Ag2CdSiS3Te in P1 by PET-OMat-S (machine-learned potential) → volume 25.0 Å³ per atom
InS in P63/mmc, at 2 GPa by LDA → volume 24.0 Å³ per atom [expt.: InS (Pnnm) at ambient pressure: volume = 23.29 Å³/atom (diffraction)]
Ru2MoNiAl4 intermetallic in P4mm by HSE → volume 13.3 Å³ per atom
Xe in Fm-3m by LDA → volume 50.0 Å³ per atom
Zr3W2 in I4/mmm by OFR2 → volume 19.4 Å³ per atom
CsBe4As3 in P4/mmm by BEEF-vdW → volume 19.2 Å³ per atom
NbMnAl intermetallic in P63/mmc, no spin by HSE → volume 14.5 Å³ per atom
SbSO in I4/mmm by LDA → volume 17.0 Å³ per atom